Crystal & Space group & Case & Method & Remark & Result & lab value \\
\hline
NaRa2O6I & Fm-3m & - & DD-r2SCANH & - & theoretical minimum direct band gap 5.617 eV & - \\
PbBe4SSe4 & I-4m2 & - & PBEsol & doubtful & directional harmonic mean hole mass ⟨1/m_h*⟩⁻¹ 0.430 m_0 & - \\
hexagonal BaAg2 intermetallic & P6/mmm & - & HSEsol & - & θ_D from elastic constants 168.7 K & - \\
scheelite YNbO4 & - & - & PBEsol & - & lowest Γ-point phonon frequency excluding acoustic modes (imaginary reported as negative) 102.0 1/cm & - \\
trigonal thallium magnesium yttrium chloride (TlMgYCl6) & P312 & - & vdW-DF2 & - & elastic constant C33 17.11 GPa; elastic constant C44 8.98 GPa; VRH Poisson's ratio 0.325; longitudinal wave velocity of the polycrystalline aggregate 3.109 km s⁻¹; transverse sound velocity v_t of the polycrystalline aggregate 1.583 km s⁻¹; θ_D from elastic constants 168.0 K & - \\
rhombohedral Mg2 Se1 Te3 Zn2 & R3m & - & HSE06 & - & effective mass of electrons 0.15 m_0 & - \\
tetragonal tantalum sulfide (TaS4) & P4/mcc & - & r2SCAN & - & elastic constant C33 188.8 GPa; elastic constant C44 45.31 GPa; VRH Poisson's ratio 0.201; longitudinal wave velocity of the polycrystalline aggregate 5.357 km s⁻¹; transverse sound velocity v_t of the polycrystalline aggregate 3.276 km s⁻¹; θ_D from elastic constants 404.6 K & - \\
monoclinic Ag1 Al1 Se2 Si1 Te2 & C2 & - & r2SCAN+D4 & - & effective mass of electrons 0.59 m_0 & - \\
cubic RuRh3 intermetallic & Pm-3m & - & HSE06 & - & theoretical band gap 0.0 eV & - \\
B2 RuAl & Pm-3m & - & WC & - & atomic volume 13 A^3/atom & volume 13.39 Å³/atom (diffraction) \\
Cs2NaNbSe4 & I-42m & - & r2SCAN & - & theoretical minimum direct band gap 2.104 eV & - \\
cubic Ca2PdRh intermetallic & Fm-3m & - & HSE06 & - & average DOS within approximately ±0.2 eV of the Fermi level 0.280 states/eV per atom; Voigt–Reuss–Hill shear modulus 23.40 GPa; VRH Young's modulus 62.68 GPa; elastic constant C11 85.51 GPa; elastic constant C12 54.86 GPa; elastic constant C44 31.08 GPa & - \\
tetragonal RhCu2Al intermetallic & P4/mmm & - & MS-B86bl & - & average DOS within approximately ±0.2 eV of the Fermi level 0.263 states/eV per atom; mean Fermi velocity ⟨v_F⟩ 6.784 10⁵ m/s & - \\
monoclinic Cd2 Hg2 S2 Se1 Te1 & Pm & +1% uniaxial strain along [010] & Hartree-Fock & - & atomic volume 31 A^3/atom & - \\
hexagonal Y3NiAl5 intermetallic & P-62m & - & PBEsol & - & lowest Γ-point phonon frequency excluding acoustic modes (imaginary reported as negative) 123.3 1/cm; phonon-limited in-plane resistivity ρ_ab at 300 K 23.58 uOhm cm; c-axis resistivity due to electron-phonon scattering at 300 K 27.42 uOhm cm; λ 0.193; electronic MFP λ_e (T = 300 K) 10.54 nm & - \\
tetragonal As1 P1 Ta1 & P4/nmm & - & PBEsol & - & crystallographic density D_x 10.03 g/cm^3; average nearest-neighbour interatomic distance 2.594 Å; unit-cell parameter a 3.533 Å; c-axis length 7.607 Å; ⟨d⟩ from the Ta site to its 9 NNs 2.661 Å & - \\